Computed values

Q: What does PBE+D3(BJ) give for the Te_As defect in cubic silicon diarsenide (site fraction 1/16) (remark: doubtful: it includes the strain energy of another functional's geometry)?
A: The ΔE_sub is 0.55 eV.

Task: estimate the PBEsol result for trigonal Y₃ScIn₄Al₄N₁₂ in P3m1, trigonal.
Answer: atomic volume 11.5 Å^3/atom

Q: What does PBE give for ferruccite (sodium borofluoride) in Cmcm, orthorhombic?
A: The calculated minimum direct band gap is 8.566 eV.

Q: What does HSE06@PBE give for tetragonal YInN₂ in P4/nmm, tetragonal?
A: The calculated bandgap is 1.70 eV.

Task: estimate the PBE result for the rhombohedral K₂Ba₃Sr₃(11-20) surface in R3m, rhombohedral (t_film = 10.6 Å).
Answer: calculated bandgap 0.00 eV

Q: What does PBE give for the tetragonal zirconium titanate(100) surface in I-4m2, tetragonal (t_film = 7.8 Å)?
A: The VBM depth below vacuum is 6.81 eV.

Q: What does PBEsol give for the rhombohedral ScZnInO₄(11-20) surface in R3m, rhombohedral (t_film = 8.5 Å)?
A: The average nearest-neighbor distance is 1.991 angstrom, the slab thickness between the outermost nuclei is 6.986 angstrom and the min. internuclear distance is 1.883 angstrom.

As measured, PdCu3 (Pm-3m) has a volume of 12.56 Å³/atom (diffraction).
Task: estimate the MEAM (force field) result for L12 PdCu₃ in Pm-3m, cubic.
Answer: atomic volume 12.0 Å^3/atom

Experimentally, undoped WS2 (P63/mmc) has a band gap of 1.4 eV (bulk, indirect).
Task: estimate the HSE06 result for a neutral O interstitial in 2H-WS2 in P63/mmc (under +2% of biaxial strain in the (0001) plane, 24-atom cell).
Answer: calculated largest Eg near the Fermi energy 1.004 eV and calculated ε(lowest unoccupied) − ε(highest occupied) 1.004 eV

Task: estimate the LDA result for tetragonal BaCaZr₂O₆ in P4/mmm, tetragonal.
Answer: unit-cell parameter a 4.095 angstrom, c-axis lattice parameter 8.184 angstrom, density 5.516 g/cc, average nearest-neighbor distance 2.201 angstrom and mean interatomic distance between calcium and its 12 nearest neighbouring atoms 2.852 angstrom

Task: estimate the PBE result for trigonal Ca₄SbAsSe in P3m1, trigonal.
Answer: electron band mass 0.83 m₀

In the lab, ZrSi (Pnma) shows a = 6.968, b = 3.778, c = 5.291 Å (diffraction, on the paper's own axes).
Q: What does PBE give for alpha-ZrSi in Pnma?
A: The unit-cell parameter a is 7.015 angstrom, the lattice parameter b is 3.804 angstrom and the c-axis lattice parameter is 5.321 angstrom.

Task: estimate the MACE-MPA-0 (machine-learned potential) result for a sheet of Ga4TeSeS2.
Answer: mean 2D Young's modulus 52.94 N/m

Q: What does revPBE give for tetragonal Ta₂Co in I4/mcm, tetragonal (remark: doubtful: it includes the strain energy of another functional's geometry)?
A: The formation energy is -0.23 eV atom⁻¹.

Task: estimate the PBE result for the (110) surface of HfTi2N3 in I4/mmm (4.4 Å film).
Answer: WF 2.43 eV

Q: What does PBE+U give for Cu2Ag2SO in Cmm2?
A: The atomic volume is 19.1 Å^3/atom.